Simulation summary

Task: estimate the DFT-PBE result for PtV2P2Br2 in C2/m.
Answer: lowest optical phonon at the zone centre (negative if imaginary) 82.58 cm⁻¹

Q: What does PET-MAD-S 1.6 (machine-learned potential) give for ordered Ge0.625Sn0.375 in Pmm2?
A: The volume is 27.5 Å³ per atom.

Task: estimate the DFT-PBEsol result for Pb2ZrTiO6 in Amm2 (remark: doubtful).
Answer: mean electron effective mass 0.46 electron masses

Q: What does DFT-PBEsol give for Si6C5Ge in Pmm2?
A: The density of states within about 0.4 eV of the Fermi level is 0.082 states/eV per atom.

Task: estimate the PET-MAD-S 1.6 (machine-learned potential) result for Ga2In3P3As2 in Imm2.
Answer: volume 24.4 Å³ per atom

Task: estimate the DFT-PBEsol result for SrPbTi2O6 in Pmm2 (remark: doubtful: it includes the strain energy of another functional's geometry).
Answer: formation energy -2.77 eV per atom

Task: estimate the r²SCAN+rVV10 result for Si3CSn2 in P3m1 (at 8 GPa).
Answer: theoretical band gap 0.00 eV

Q: What does DFT (LDA) give for Pd4Co2Si3 in Amm2 (remark: doubtful: it includes the strain energy of another functional's geometry)?
A: The formation energy is -0.62 eV per atom.

Task: estimate the DFT (LDA) result for In2GeSiO7 in Cm (remark: doubtful: it includes the strain energy of another functional's geometry).
Answer: formation energy -2.20 eV per atom

Q: What does DFT (LDA) give for NiFe2 in Fm-3m?
A: The net magnetic moment is 2.07 μB per atom.

Q: What does PBE+U give for Mg2GdYNi8 in R3m?
A: The net magnetic moment is 0.55 μB per atom.

Q: What does DFT-PBE give for FeB-type MnB in Pnma (ferromagnetic)?
A: The density of states within about 0.2 eV of the Fermi level is 0.470 states/eV per atom, the spin polarisation near the Fermi level is 26.72 % and the largest spin moment on one atom is 1.847 μB.

Q: What does DFT-PBE give for ScInN2 in R-3m (-1.5% uniaxial strain along [0001])?
A: The mean electron effective mass is 0.44 electron masses.

Task: estimate the MACE-MPA-0 (machine-learned potential) result for CoNi2Cu in P2/m.
Answer: lowest optical phonon at the zone centre (negative if imaginary) 109.3 cm⁻¹

Task: estimate the DFT-PBEsol result for ZrO2 in Fm-3m (at 16 GPa).
Answer: lattice constant a 4.960 Å, density 6.706 g/cm³ and mean distance to the nearest neighbour 2.148 Å
Experiment gives ZrO2 (cubic, Fm-3m) at ambient pressure a density of 5.89 g/cm³ (single crystal, synthetic gem cubic zirconia). Experiment gives ZrO2 (fluorite, Fm-3m) at ambient pressure a = 5.07 Å.

Task: estimate the DFT-PBEsol result for NiCu3 in R-3m.
Answer: density 9.371 g/cm³, mean distance to the nearest neighbour 2.485 Å, lattice constant a 2.495 Å, lattice constant c 24.58 Å and mean distance from the Cu site to its first shell of neighbours 2.501 Å

Q: What does PET-OMAD-S (machine-learned potential) give for RhGe in Pnma (+2.4% shear strain between [001] and [010])?
A: The energy relative to the unstrained cell is 1.724 meV/atom and the shear stress is 1.640 GPa.

Task: estimate the DFT-PBE result for PrRhCoTl4 in Pnma (remark: 4f levels left out).
Answer: theoretical gap between filled and empty bands at the mesh's k-points, which can be wider than the band gap (0 if under 0.1 eV) 0.00 eV

Task: estimate the DFT-PBE result for Sr2ZnOsO6 in P4/mmm.
Answer: volume 13.1 Å³ per atom

Q: What does PET-OMat-S (machine-learned potential) give for GeSi3O8 in Immm (+4.5% shear strain between [010] and [100]) (remark: without LO-TO splitting)?
A: The highest zone-center phonon frequency is 879 cm⁻¹.

Task: estimate the DFT-PBEsol result for WMo5 in C2/m.
Answer: density of states within about 0.2 eV of the Fermi level 0.577 states/eV per atom

Task: estimate the DFT-PBE result for HfSiC2 in P63mc.
Answer: hole mass (harmonic mean over directions) 1.112 m_e

Task: estimate the DFT-PBE result for ordered Ta0.5Nb0.5P in Cm.
Answer: mean distance from the P site to its 6 nearest neighbours 2.543 Å

Task: estimate the GFN1-xTB (tight binding) result for ordered Ge0.125Si0.875 in R3m (-0.75% (0001) biaxial strain).
Answer: volume 22.0 Å³ per atom

Q: What does DFT-PBEsol give for Na4Sb3Br3 in Cm?
A: The volume is 33.3 Å³ per atom.

Q: What does DFT-HSE06 give for hexagonal Gd2O3 in P-3m1?
A: The theoretical band gap is 5.47 eV.
Measurements on Gd2O3 (Ia-3) find a band gap of 5.6 eV.

Q: What does DFT (LDA) give for spinel ZnIn2O4 (uniaxial ε_[111] = +2%, ε⊥ = 0)?
A: The theoretical smallest direct gap is 0.986 eV.

Q: What does AM05 give for WTa3Si2Ge2 in Pm (remark: doubtful: it includes the strain energy of another functional's geometry)?
A: The formation energy is -0.21 eV per atom.

Q: What does DFT-r2SCAN give for ordered Ta0.5Nb0.5Ru3 in P4/mmm (uniaxial ε_[100] = +1.5%, ε⊥ = 0)?
A: The mean distance to the nearest neighbour is 2.738 Å, the shortest distance from Ru to its first shell of neighbours is 2.737 Å and the longest distance from Ru to its first shell of neighbours is 2.766 Å.

Task: estimate the DFT-r2SCAN result for W2TiVS8 in Cmm2.
Answer: density of states within about 0.4 eV of the Fermi level 0.518 states/eV per atom

Task: estimate the DFT-PBEsol result for beta-Si3N4 in P63/m.
Answer: formation energy -1.26 eV per atom
As measured, it has a formation enthalpy of -828 kJ/mol (powder, 298.15 K, fluorine combustion calorimetry).

Q: What does DFT-r2SCAN give for IrPdSi2 in Pmn21?
A: The longest distance from Ir to its first shell of neighbours is 2.985 Å.